* Cd4SSeTe2 in P-4m2: WC directionally averaged hole effective mass (harmonic mean) 0.126 m0
* Ag4Ge2S4TeSe in Cm, ε_biax = -2% in the (001) plane: r2SCAN lattice parameter a 7.033 Å, b lattice parameter 11.72 Å, c 6.941 Å, density 5.290 g/cc, mean nearest-neighbour (NN) spacing 2.343 Å, min. Ag–1NN distance 2.479 Å
* NiLiNa2H6 in Fm-3m: r2SCAN mean density of states in a window of roughly ±0.2 eV centred on E_F 0.247 states/eV per atom
* Fe2ZnSi in P4/mmm, +4.5% uniaxial strain along [001], other dimensions held: TPSS mean density of states in a window of roughly ±0.2 eV centred on E_F 0.989 states/eV per atom, ⟨v_F⟩ 2.750 10⁵ m/s, spin polarization ratio near the Fermi energy -52.26 %, maximum site-projected spin moment 1.091 μ_B
* ZnAgCr4Se8 in F-43m: optPBE-vdW average volume per atom 22 Å3/atom
* In4B2N4AsP in Cm: r2SCAN+D3(BJ)-ATM enthalpy of formation -0.2 eV per atom
* MnPd4 in P-1: PET-OMat-S (machine-learned potential) average volume per atom 15 Å3/atom
* Ta3WSe8 in P-6m2: vdW-DF2 average volume per atom 25 Å3/atom
* Ni3IrCa2P4 in P-4m2, at p = 4 GPa: r2SCAN volumetric strain -2.715 %
* NaCa2GaO4 in I-42m: RPA@r2SCAN (remark: doubtful: it includes the strain energy of another functional's geometry) enthalpy of formation -2.6 eV per atom
* LaCdSrBaTe4 in P2/m: LDA enthalpy of formation -1.3 eV per atom
* SnTe in Pnma, +1.6% biaxial strain in the (100) plane: HSE06 calculated min. direct gap 0.999 eV [measured: unstrained SnTe (Fm-3m): band gap = 0.2 eV]
* ordered Ti0.75Zr0.25C in Cmmm, constrained to the Ti3VC4 lattice: r2SCAN mean nearest-neighbour (NN) spacing 2.114 Å, ⟨d_NN⟩ (Zr site, 6-fold coordination) 2.195 Å
* AlGa2ZnBa in I-4m2: HSE06 (remark: doubtful: it includes the strain energy of another functional's geometry) enthalpy of formation -0.4 eV per atom
* Co5Mn3 in Pmm2: PBEsol+DMFT maximum long-time d-shell magnetic moment in the paramagnetic phase 0.621 μ_B, largest unscreened (instantaneous) d-shell local moment 2.159 μ_B, ratio of the quasiparticle effective mass to the band mass 1.643
* Cd4Hg2S3Se3 in P3m1: r2SCAN average volume per atom 27 Å3/atom
* PbCu2S2Te in Imm2: PBEsol enthalpy of formation -0.2 eV per atom
* LaSb in Pm-3m, on the lattice of LaAs: PBEsol mean density of states in a window of roughly ±0.2 eV centred on E_F 0.967 states/eV per atom, ⟨v_F⟩ 3.965 10⁵ m/s
* ZnLu2Si in P4/mmm: PBEsol ⟨v_F⟩ 4.692 10⁵ m/s
* orthorhombic BeSiN2 in Pna21, +1.5% biaxial strain in the (001) plane, other dimensions held: HSEsol calculated E_gap 6.4 eV
* Mn2Co3Fe3 in Fmmm: SevenNet-l3i5 (machine-learned potential) (remark: without LO-TO splitting) top zone-centre optical mode 321 cm-1
* ZnPb3S2Te2 in P3m1: evGW0@PBEsol calculated min. direct gap 1.689 eV
* Fe8Ag in I4/mmm, spins ferromagnetic: PBEsol mean density of states in a window of roughly ±0.2 eV centred on E_F 1.035 states/eV per atom, spin polarization ratio near the Fermi energy -13.42 %, maximum site-projected spin moment 2.423 μ_B
* Co3Ir3Al5Ge in Cmm2: rSCAN magnetic moment per atom 0.2 μB per atom